Computed values

BeSnAsP (space group Cc, No. 9) was studied in r²SCAN, where its calculated least direct gap equals 1.21 eV and its calculated band gap with spin-orbit coupling equals 0.96 eV.
MgZn3O4 (space group Pmn21) was studied in r²SCAN, where its calculated least direct gap equals 1.95 eV. When MgZn3O4 (alloy, P63mc) is measured, the band gap is 3.83 eV (film, optical absorption).
wurtzite indium monoarsenide (space group P6_3mc, No. 186) was studied in r2SCAN+rVV10, where its calculated least direct gap equals 0.18 eV. When InAs (wurtzite, P63mc) is measured, the band gap is 0.44 eV (nanostructure, 300 K, polarized photocurrent spectroscopy).
AuGaI3Br (space group P1, No. 1) was studied in r2SCAN+rVV10, where its calculated least direct gap equals 2.42 eV and its calculated band gap with spin-orbit coupling equals 2.20 eV.
Within r²SCAN, La2MoO6 (space group I41/acd) is found to have a calculated least direct gap of 3.17 eV. In experiments on La2MoO6 (I41/acd), the optical gap is 3.65 eV (at an unstated temperature, by reflection spectroscopy, on a powder).
orthorhombic perovskite ytterbium orthochromite was studied in r²SCAN, where its calculated least direct gap equals 0.27 eV and its calculated band gap with spin-orbit coupling equals 0.26 eV.
Within r²SCAN, α'-Sr2SiO4 (space group Pnma) is found to have a calculated least direct gap of 5.33 eV.
AgCoF5 (space group C2/c, No. 15) was studied in r2SCAN+U, where its calculated least direct gap equals 1.13 eV.
cinnabar mercury(II) telluride was studied in r2SCAN+rVV10, where its calculated least direct gap equals 0.89 eV and its calculated band gap with spin-orbit coupling equals 0.65 eV. Experimentally, HgTe (F-43m) has a band gap of 0 eV (a semimetal, at an unstated temperature) and a band gap of 0.0 eV (300 K).
Hf3TiO8 (space group P-1) was studied in r²SCAN, where its calculated least direct gap equals 3.37 eV and its calculated band gap with spin-orbit coupling equals 3.32 eV.
Within r2SCAN+rVV10, ZnSeO3·H2O (space group P2_1/c, No. 14) is found to have a calculated least direct gap of 4.78 eV.
Within r2SCAN+rVV10, BaMnBiF (space group P4/nmm, No. 129) is found to have a calculated least direct gap of 1.05 eV and a calculated band gap with spin-orbit coupling of 0.74 eV.
Within r2SCAN+rVV10, Li2PdBr6 (space group P-31m, No. 162) is found to have a calculated least direct gap of 1.35 eV.
Mn3Sb4(N2H4)2(OH)2S8 (space group P-1, No. 2) was studied in r2SCAN+rVV10, where its calculated least direct gap equals 1.20 eV and its calculated band gap with spin-orbit coupling equals 1.12 eV.
Within r2SCAN+rVV10, Tl3TeCl7 (space group Cm) is found to have a calculated least direct gap of 2.48 eV and a calculated band gap with spin-orbit coupling of 2.37 eV.
Within r²SCAN, zinc aluminate spinel is found to have a calculated least direct gap of 4.77 eV.